Calculated properties

When Nb3TiRh2 (P4mm) is calculated with r2SCAN+SOC, the calculated band gap is 0.0 eV. When MgLa2Ga3 (P4/mmm) is calculated with DFT-r2SCAN (remark: without LO-TO splitting), the top zone-centre optical mode is 215 cm-1. When CoIn$_2$Ir$_3$Zr$_2$ (#21) (+3% biaxial strain in the (010) plane) is calculated with PBEsol+DMFT, the maximum long-time d-shell magnetic moment in the paramagnetic phase is 0.880 μ_B, the largest instantaneous d-shell magnetic moment is 1.569 μ_B and the QP mass enhancement is 2.214. When Y2S (P4/nmm) is calculated with DFT-PBEsol, the cell volume per atom is 25 A^3/atom. When C$_3$OZr$_4$ (#65) (on the lattice of Ti4C3O) is calculated with DFT-r2SCAN, the avg. NN distance r$_{NN}$ is 2.146 angstrom and the mean Zr-site bond distance (CN = 6) is 2.156 angstrom. We ran PET-OMAD-S+D3(BJ) (machine-learned potential) on LaOTe (#139) and found that its compression modulus is 59 GPa. When spinel MgO$_4$V$_2$ is calculated with r2SCAN+rVV10 (remark: not the ground state), the density of states within about 0.4 eV of the Fermi energy is 0.510 states/eV per atom, the DOS spin polarization near E$_F$ is 99.39 % and the largest local spin magnetic moment μ$_{spin}$ is 1.641 μ_B. When it is measured, the ordered moment is 0.47 μB (for V, the component along c, at a low temperature, by neutron diffraction, on a single crystal). When GaZrCN (R3m) is calculated with DFT-PBEsol (remark: doubtful: the cell is unstable against strain in DFT), the single-crystal elastic constant C11 is 283.6 GPa, the single-crystal elastic constant C12 is 8.96 GPa, the single-crystal elastic constant C13 is -34.88 GPa, the single-crystal elastic constant C33 is 89.57 GPa and the single-crystal elastic constant C44 is -82.81 GPa. We ran DFT (LDA) on Co$_3$GaSc$_2$ (#166) (+1% uniaxial strain along [1-100]) and found that its cell volume per atom is 13 A^3/atom. When lithium fluoride (LiF) (#194) is calculated with WC, the cell volume per atom is 9 A^3/atom. Measurements on LiF (Fm-3m) find a volume of 8.17 Å³/atom (diffraction). When GaNSc$_2$Zr (#123) is calculated with DFT-PBEsol, the enthalpy of formation is -1.2 eV atom⁻¹. When GeNi$_2$PdSi$_2$ (#99) is calculated with DFT-HSE06, the density of states within about 0.2 eV of the Fermi energy is 0.351 states/eV per atom. When Au$_2$InSb (#166) is calculated with r2SCAN+rVV10, the calculated band gap is 0.0 eV. We ran MACE-MPA-0+D3(BJ) (machine-learned potential) on cubic calcium metasilicate perovskite (#221) (+2% uniaxial strain along [001]) and found that its cell volume per atom is 9 A^3/atom. Experimentally, unstrained CaSiO3 (P-1) has a volume of 12.18 Å³/atom (diffraction). We ran LAK on AuSbSn (#216) and found that its cell volume per atom is 28 A^3/atom. When GePdS$_4$ (#12) is calculated with r2SCAN+rVV10, the conduction-band effective mass is 0.48 m0. When AlAsGa$_3$Sb$_3$ (#6) is calculated with DFT-HSE06, the cell volume per atom is 27 A^3/atom. When FeMnPt (#44) is calculated with DFT-PBEsol (remark: not the ground state; doubtful: the cells may be in different spin or electronic states, so their differences needn't come from the stated change), the wavenumber of the lowest-lying optical phonon at the Brillouin zone centre (negative if imaginary) is 150.5 cm-1. We ran PET-OMat-S (machine-learned potential) on Si5Ge3Sn2 (R3m) (at 2 GPa) and found that its cell volume per atom is 24 A^3/atom. When calcium indate (CaIn$_2$O$_4$) (#227) is calculated with DFT-HSE06, the calculated band gap is 3.6 eV. When CaIn2O4 (Pnma) is measured, the band gap is 3.2 eV (powder, approximate, RuO2-loaded photocatalyst). When HgTe$_4$Zn$_3$ (#156) is calculated with DFT (LDA), the harmonic mean of the directional hole effective masses is 0.163 m0. When Au$_4$Ru$_2$Sc$_3$Zr$_3$ (#139) is calculated with TM, the enthalpy of formation is -0.6 eV atom⁻¹. We ran WC on A15 niobium-germanium (+3% uniaxial strain along [001], other dimensions held) and found that its density of states within about 0.2 eV of the Fermi energy is 1.292 states/eV per atom and its uniaxial tensile stress (negative in compression) is 7.590 GPa. When Ge$_2$NiPtSi$_2$ (#166) is calculated with DFT-HSE06, the calculated band gap is 0.0 eV. When CdMgS2 (Pmn21) (-1.2% uniaxial strain along [001]) is calculated with optB88-vdW, the cell volume per atom is 24 A^3/atom. We ran HSE03 on AgIn$_2$Ni$_2$Pd (#65) and found that its wavenumber of the lowest-lying optical phonon at the Brillouin zone centre (negative if imaginary) is 27.49 cm-1. We ran EAM (force field) on PdTi$_2$W (#71) and found that its ω$_{max}$(Γ) of the simulation cell is 253.3 cm-1. We ran DFT-HSE06 on Pb$_3$Te$_5$Zn$_2$ (#119) (on the lattice of Zn2Hg3Te5) and found that its calculated band gap is 0.4 eV. We ran PET-OMat-S (machine-learned potential) on RhPt4Al5 (P4/mmm) (remark: without LO-TO splitting) and found that its top zone-centre optical mode is 347 cm-1. We ran HSE06+D3 on sulfur (S) (#20) (-1.5% biaxial strain in the (001) plane) and found that its calculated lowest direct bandgap is 2.916 eV, its energy relative to the unstrained structure is 0.679 meV atom⁻¹ and its average in-plane normal stress (+ tensile, − compressive) is -0.201 GPa. We ran PET-OMAD-S (machine-learned potential) on BeMgCd2Te4 (P-42m) (-1.6% biaxial strain in the (001) plane) and found that its energy relative to the unstrained structure is 2.362 meV atom⁻¹ and its average in-plane normal stress (+ tensile, − compressive) is -0.802 GPa. We ran rSCAN on In$_2$N$_4$ScY (#123) (+3.6% biaxial strain in the (001) plane, other dimensions held) and found that its energy relative to the unstrained structure is 38.59 meV atom⁻¹ and its average in-plane normal stress (+ tensile, − compressive) is 11.90 GPa.